Calculated properties

Crystal; Space group; expt.; Functional; Result
fluorite-type YH₂; -; a = 5.201 Å (295 K, X-ray diffraction); vdW-DF2; lattice constant a 5.287 Å
Ba₅(BO₃)₃F; Pnma; a = 7.608, b = 14.83, c = 10.287 Å (orthorhombic, Sr5(BO3)3F type, Pnma setting, X-ray diffraction, on the paper's own axes); RPBE; "lattice constant a 7.869 Å; lattice constant b 15.326 Å; lattice constant c 10.458 Å"